Computed values

ordered Mg₅.₇₅Zn₀.₂₅SbAsN₂ (Pmm2, no. 25) by r2SCAN => formation energy -0.78 eV/atom
Zr3Pt2CuIn2Sb (Cm), neutral Cu vacancy by r2SCAN => change of the net moment by a vacancy 0.00 μB
AuCrO₂ (011̄2) (R3̄m, no. 166), on: cation by r2SCAN+U => adsorption energy of H2O on a metal or metalloid ion -1.03 eV, adsorption energy of NH3 on a metal or metalloid ion -1.32 eV, adsorption energy of H2O on a metal or metalloid ion less that of NH3 0.29 eV
Co₇Ni (Fm3̄m, no. 225) by r2SCAN => formation energy 0.01 eV/atom
γ-tellurium dioxide (P2₁2₁2₁, no. 19) by r2SCAN => shear modulus 29 GPa, Young's modulus 65 GPa; vs experiment: TeO2 (P41212): Young's modulus 45 GPa; TeO2 (tetragonal, P41212): shear modulus 20.15 GPa (298 K, Hill average from single-crystal constants, ultrasonic pulse)
Ta₂VCo₃ (P6₃/mmc, no. 194) by r2SCAN => bulk modulus 258 GPa
CuCo₄Pd₂Te₁₂ (0001) (P3̄1m, no. 162) by RPBE => adsorption energy of C by RPBE 4.45 eV, adsorption energy of CH3 by RPBE 1.37 eV, adsorption energy of C less that of CH3 by RPBE 3.09 eV
Be13Sb (Fm-3c) by r2SCAN => bulk modulus 102 GPa
LiPd₂Sn (221) (Fm3̄m, no. 225) by r2SCAN => work function 3.90 eV
BaCu₃MnN₃ (P6̄m2, no. 187) by r2SCAN => largest atomic moment 1.92 μB, magnetisation 0.00 T, size of the spin polarisation at Fermi level 0.00 %, lead of parallel spins over the best other order -128 meV per magnetic atom
Sr3(BO3)2 (R-3c) by r2SCAN => net magnetic moment 0.00 μB/atom
Mg4Fe7Cr(SO4)8F8 (P-1) by r2SCAN+U => volume 12.1 Å³/atom
Mg₂CuZn₃ (213̄1) (R3̄m, no. 166) by r2SCAN => surface energy 1.24 J/m2
inverse spinel magnesium orthotitanate (Imma, no. 74) by r2SCAN => net magnetic moment 0.00 μB/atom
ZrW2O8 (C2) by r2SCAN+rVV10 => net magnetic moment 0.00 μB/atom
Ba2CaPd3O6 (Fmmm) by r2SCAN+rVV10 => density 6.53 g/cm³, energy above competing phases 3 meV/atom, cohesive energy 5.02 eV/atom
Ni₂Pd₄AgAu₃ (001) (C2/m, no. 12) by PET-MAD, on structures that it relaxed and DFT didn't (remark: on (001), O next to Ag and Au, H to Au) => barrier to splitting gaseous H2O by a learned potential, which relaxed the structures 1.20 eV, barrier to splitting adsorbed H2O by a learned potential, which relaxed the structures 1.63 eV, transition-state energy for splitting H2O by a learned potential, which relaxed the structures 1.20 eV, energy of H2O's fragments side by side by a learned potential, which relaxed the structures 0.84 eV
La₉Si₆O₂₆ (P3, no. 143) by r2SCAN => calculated band gap 0.72 eV
zinc blende calcium telluride by r2SCAN => bulk modulus 27 GPa; vs experiment: CaTe (Fm-3m): bulk modulus 41.8 GPa (high-pressure X-ray diffraction)
NaCu₃O₄ (Pm3̄n, no. 223) by r2SCAN => shear modulus 55 GPa, Young's modulus 150 GPa
RbAc6P5Te2 (R-3m), (0001) surface by r2SCAN => ionization energy 1.90 eV
Tl₄Hf₃O₁₂ (P1̄, no. 2) by r2SCAN => net magnetic moment 0.00 μB/atom
TlBaBiTeO6 (P4/nmm) by HSE06 => calculated least direct gap 3.15 eV, calculated band gap with spin-orbit coupling 2.40 eV
alpha-silver(II) fluoride (100) by r2SCAN+rVV10 => ionization energy 7.37 eV